{"formula": "niocalite (NbCa7Si4O17F)", "xc": "an estimate of Ce³⁺'s light (r²SCAN+U ΔSCF and a learned potential's force constants)", "estimated Stokes shift for trivalent cerium [eV]": 0.95, "estimated PL linewidth of each Ce(III) doublet component at T = 300 K [meV]": 416}
{"formula": "ZrNbO4F", "sg": "P2221", "xc": "r²SCAN", "V/N [A^3/atom]": 13}
{"formula": "spinel Fe2CaO4", "xc": "r²SCAN+U", "largest atomic magnetic moment [μB]": 4.02, "saturation magnetization [T]": 0.00, "magnetic energy difference ΔE = E_other − EFM (lowest-energy other order) [meV per magnetic atom]": -17, "observed": "Fe2CaO4 (Pnma): ordered moment = 4 μB (for Fe, 4.2 K)"}
{"formula": "ScAl3N4", "sg": "Cm", "case": "interstitial N", "xc": "r²SCAN", "interstitial nitrogen binding energy [eV]": -3.11, "relaxation volume of one N interstitial [Å³]": 11.5, "change in total magnetic moment of the cell on adding one N atom [μB]": 1}
{"formula": "rhombohedral La2SI2", "sg": "R-3m", "xc": "r²SCAN+rVV10", "ρ_calc [g/cc]": 5.50, "energy above the convex hull of competing phases [meV atom⁻¹]": -39, "cohesive energy Ec [eV atom⁻¹]": 4.91, "density of states at the Fermi level [per eV per atom]": 0.28}
{"formula": "cubic Ni13Fe3", "sg": "Im-3m", "xc": "r²SCAN", "formation energy per atom [eV atom⁻¹]": -0.1}
{"formula": "bytízite (Cu3SbSe3)", "xc": "r²SCANh", "V/N [A^3/atom]": 21, "observed": "volume = 20.70 Å³/atom (diffraction)"}
{"formula": "orthorhombic LiSbO3", "sg": "Pnna", "xc": "r²SCAN", "bulk modulus B0 [GPa]": 116}
{"formula": "orthorhombic Ni6WTa", "sg": "Pmm2", "xc": "r²SCAN", "shear modulus of elasticity [GPa]": 99, "Young modulus [GPa]": 264}
{"formula": "PdZn3", "sg": "I4/mmm", "case": "neutral Zn vacancy", "xc": "r²SCAN", "change in net magnetic moment per vacancy [μB]": 0.00}
{"formula": "skutterudite CoAs3", "case": "Zn_{i} center", "xc": "the study of a defect (r²SCAN, against HSE06's band edges)", "defect formation energy E_f (EF at midgap, most favorable chemical potentials) [eV]": 1.20, "interstitial formation energy at mid-gap (elemental reference) [eV]": 1.04}
{"formula": "rhombohedral CuGeAsSe", "sg": "R3m", "case": "neutral V_{Cu} center, Cu-rich growth conditions", "xc": "r²SCAN", "energy of formation [eV]": 0.4}